Calculated properties

compound	space group	case	functional	remark	result	experiment
GaAl2As3	P3m1	(11-20) surface, 6.0 Å film	GGA-PBEsol	-	surface energy 0.82 J/m2	-
InGa₂PSb₂(010)	Imm2, orthorhombic	8.6 Å film	LAK	doubtful: it includes the strain energy of another functional's geometry	surface energy 0.57 J/m2	-
gallium monophosphide (GaP)	-	(110) slab, 3.9 Å film	LDA	-	electron affinity 3.98 eV	electron affinity = 3.45 eV (single crystal, (110) face, cleaved surface, approximate preliminary value, photoemission)
reidite (zirconium(IV) silicate)	I4₁/a, tetragonal	(001) slab, 10.6 Å film	HSE	-	theoretical band gap 5.67 eV	bulk ZrSiO4 (I41/amd): band gap = 7.1 eV (estimate from synchrotron-excited luminescence spectra)